{"formula": "lutetium aluminum silicide (LuAlSi)", "sg": "Cmcm", "xc": "r2SCAN", "volumetric mass density [g/cc]": 6.941, "mean nearest-neighbour distance [Å]": 2.691, "a [Å]": 3.941, "lattice constant b [Å]": 9.997, "cell length c [Å]": 5.587, "mean Lu-site bond distance (CN = 17) [Å]": 3.288, "experimental value": "a = 3.96, b = 10.049, c = 5.607 Å (295 K, powder X-ray diffraction, on the paper's own axes)"}
{"formula": "silver lanthanum oxide (AgLaO2)", "sg": "P63/mmc", "xc": "HSE06", "volumetric mass density [g/cc]": 7.139, "mean nearest-neighbour distance [Å]": 2.481, "a [Å]": 3.677, "cell length c [Å]": 11.07, "mean Ag-site bond distance (CN = 6) [Å]": 2.661}
{"formula": "Ag4Zn2Si2Se3S5", "sg": "P1", "xc": "r2SCAN", "volumetric mass density [g/cc]": 4.793, "mean nearest-neighbour distance [Å]": 2.287, "a [Å]": 6.543, "lattice constant b [Å]": 7.163, "cell length c [Å]": 7.510, "mean separation ⟨d⟩ between sulfur and its 4 closest neighbors [Å]": 2.399}
{"formula": "C5PbSi4", "sg": "Imm2", "xc": "r2SCAN", "volumetric mass density [g/cc]": 5.434, "mean nearest-neighbour distance [Å]": 1.912, "a [Å]": 3.186, "lattice constant b [Å]": 16.07, "cell length c [Å]": 4.533, "mean Pb-site bond distance (CN = 4) [Å]": 2.218}
{"formula": "yttrium rhodium cobalt phosphide (YRhCoP2)", "sg": "I-4m2", "xc": "r2SCAN", "remark": "not the ground state", "volumetric mass density [g/cc]": 7.006, "mean nearest-neighbour distance [Å]": 2.458, "a [Å]": 3.945, "cell length c [Å]": 9.523, "mean Y-site bond distance (CN = 16) [Å]": 3.056}
{"formula": "BBrCd2ClO3Tl", "sg": "R3", "xc": "HSE06", "volumetric mass density [g/cc]": 4.255, "mean nearest-neighbour distance [Å]": 2.024, "a [Å]": 5.236, "cell length c [Å]": 29.75, "mean Tl-site bond distance (CN = 6) [Å]": 3.375}
{"formula": "gamma-magnesium orthogermanate", "xc": "r2SCAN", "volumetric mass density [g/cc]": 4.386, "mean nearest-neighbour distance [Å]": 1.863, "a [Å]": 8.248, "mean separation ⟨d⟩ between germanium and its 4 closest neighbors [Å]": 1.782, "experimental value": "density = 4.389 g/cm³ (spinel, single crystal, 298 K), a = 8.255 Å (spinel, high-pressure form)"}
{"formula": "copper nickel germanide (CuNiGe4)", "sg": "R-3m", "xc": "r2SCAN", "volumetric mass density [g/cc]": 7.110, "mean nearest-neighbour distance [Å]": 2.476, "a [Å]": 4.067, "cell length c [Å]": 20.18, "average first-shell bond length around the Ge site [Å]": 2.655}
{"formula": "η-N2Ti3", "xc": "r2SCAN", "volumetric mass density [g/cc]": 5.113, "mean nearest-neighbour distance [Å]": 2.089, "a [Å]": 2.996, "cell length c [Å]": 21.50, "average first-shell bond length around the Ti site [Å]": 2.104}
{"formula": "gallium nitride (GaN)", "sg": "P42/mnm", "xc": "r2SCAN", "volumetric mass density [g/cc]": 5.813, "mean nearest-neighbour distance [Å]": 1.920, "a [Å]": 5.477, "cell length c [Å]": 3.189, "minimum distance from Ga to any other atom [Å]": 1.920, "experimental value": "GaN (hexagonal, P63mc): density = 6.1 g/cm³ (293 K)"}
{"formula": "VGe", "sg": "Cm", "case": "at 3 GPa", "xc": "r2SCAN", "volumetric mass density [g/cc]": 6.831, "mean nearest-neighbour distance [Å]": 2.520, "mean V-site bond distance (CN = 4) [Å]": 2.542}
{"formula": "aluminum tantalate (AlTaO4)", "sg": "F-43m", "xc": "r2SCAN", "volumetric mass density [g/cc]": 3.191, "mean nearest-neighbour distance [Å]": 1.760, "a [Å]": 8.272, "mean Al-site bond distance (CN = 4) [Å]": 1.745, "experimental value": "AlTaO4 (alumotantite, Pbcn): density = 7.47 g/cm³"}
{"formula": "Mn-Ni-Pt compound Mn2NiPt9", "sg": "P-3m1", "xc": "PBEsol", "volumetric mass density [g/cc]": 18.56, "mean nearest-neighbour distance [Å]": 2.717, "a [Å]": 5.452, "cell length c [Å]": 6.687, "mean separation ⟨d⟩ between manganese and its 12 closest neighbors [Å]": 2.730, "mean separation ⟨d⟩ between nickel and its 12 closest neighbors [Å]": 2.724}
{"formula": "strontium zinc magnesium silicide (Sr3ZnMg3Si2)", "sg": "P-62m", "xc": "r2SCAN", "volumetric mass density [g/cc]": 3.230, "mean nearest-neighbour distance [Å]": 3.009, "a [Å]": 7.554, "cell length c [Å]": 4.757, "mean Mg-site bond distance (CN = 12) [Å]": 3.324}
{"formula": "barium magnesium oxide (Ba2MgO3)", "sg": "Immm", "xc": "HSE06", "volumetric mass density [g/cc]": 5.670, "mean nearest-neighbour distance [Å]": 2.389, "cell length c [Å]": 11.24}
{"formula": "strontium iron gold phosphide (Sr2FeAuP2)", "sg": "P-6m2", "xc": "PBEsol", "remark": "not the ground state", "volumetric mass density [g/cc]": 6.322, "mean nearest-neighbour distance [Å]": 2.650, "a [Å]": 4.115, "cell length c [Å]": 8.778, "mean Fe-site bond distance (CN = 3) [Å]": 2.376}